Calculations on the indium zirconium nitride InZrN2 (Imma, No. 74) with MS-B86bl yield a density of states within about 0.4 eV of the Fermi level of 0.281 states/eV per atom.
Calculations on Rh2Pd7 (Fmmm) with DFT (LDA) (remark: doubtful: the smearing may have much effect on the result) yield a net moment of 0.0 μB/atom.
With hybrid DFT (HSE06), we obtain for nickel niobate (NiNb2O6) (P4_2/mnm, No. 136) a volume of 11 Å³/atom. In experiments on NiNb2O6 (Pbcn), the volume is 11.16 Å³/atom (diffraction).
With hybrid DFT (HSE06), we obtain for the Co-Pt compound CoPt7 (Fm-3m, No. 225) (FM) a computed band gap of 0.0 eV.